Computed values

We ran PBEsol on the (11-20) surface of AuAg in P-6m2 (5.7 Å film) and found that its surface energy is 1.18 J/m^2.
When Ti4CN3 in C2/m is calculated with PET-OMat-S (machine-learned potential) (remark: without LO-TO splitting), the highest phonon wavenumber at q = 0 (without LO–TO splitting) is 671 cm-1.
When a (110)-oriented surface of cubic double perovskite Ba2YNbO6 (12.0 Å film) is calculated with PBEsol, the IP is 5.23 eV.
We ran SevenNet-l3i5 (machine-learned potential) on MnP-type NiGe and found that its average volume per atom is 13.6 Å3/atom. Measurements on it find a volume of 13.40 Å³/atom (diffraction).
When a sheet of Sn3S4Se2 in Cm (2 layers) is calculated with HSE06@PBE, the calculated direct gap Eg,dir is 1.592 eV.
We ran PBE+D3(BJ) on VS2 in P-3m1 and found that its density of states within about 0.2 eV of the Fermi energy is 0.686 states/eV per atom and its average vF is 3.405 10⁵ m/s.
When a Fe substitutional on Ga (site 2 of 2) in 2H epsilon-GaSe (1 in 16) is calculated with r2SCAN+D3(BJ) (remark: doubtful: the moment doesn't fit the electron count, so bands are partly filled on this k-mesh), the net magnetic moment of the simulation cell (spin only) is 4.898 μB and the max. atomic spin moment ms is 3.619 μB.
When a neutral Al vacancy (site 1 of 3) in GaAl3O6 in R3 (40-atom cell, from the pure elements) is calculated with SevenNet-0 (machine-learned potential), the defect formation enthalpy ΔHf is 11.36 eV.
When a (100)-oriented surface of GdFe2Ge2 in I4/mmm (8.0 Å film) is calculated with PBEsol, the surface energy is 1.87 J/m^2.
When GaP is calculated with WC, the calculated energy gap is 1.46 eV. In experiments on it, the band gap is 2.25 eV (zincblende, indirect).
When NbTiS4 in Pmn2_1 is calculated with r²SCAN, the average volume per atom is 19.5 Å3/atom.
We ran PW91 on a (010)-oriented surface of SnGeO4 in Cmmm (13.1 Å film) and found that its electron affinity is 6.50 eV.
We ran SevenNet-l3i5 (machine-learned potential) on HfCoNiSi2 in I-4m2 and found that its c44 is 62.38 GPa.
We ran HSE06@PBE on the (010) surface of SrSnS3 in Pnma (3.9 Å film) and found that its calculated direct gap Eg,dir is 3.738 eV.
We ran LDA on a Sb substitutional on Ta in TaNbVN3 in P3m1 (1 in 4) and found that its substitution energy is 5.78 eV.
When a (100)-oriented surface of GaAlTeO6 in P-42_1m (4.6 Å film) is calculated with PBE, the calculated direct gap Eg,dir is 1.853 eV.